Computed values

Mo2S3Se in P21/m, No. 11, freestanding sheet, 1 monolayer | optB88-vdW | calculated smallest direct gap 1.578 eV
SnSiO4 in P-421m, No. 113 | r²SCAN+rVV10 | calculated smallest direct gap 2.708 eV
gallium aluminum antimonide Ga2Al3Sb5 in C2, No. 5, (100) surface, thickness t = 19.4 Å | HSE06@PBE | calculated smallest direct gap 0.976 eV
α-MgCl2 in R-3m, No. 166, freestanding sheet, 2-layer slab | HSE06@PBE | calculated smallest direct gap 7.337 eV; vs observed: bulk MgCl2 (R-3m): band gap = 7.5 eV (estimated from Cl K X-ray emission and absorption spectra)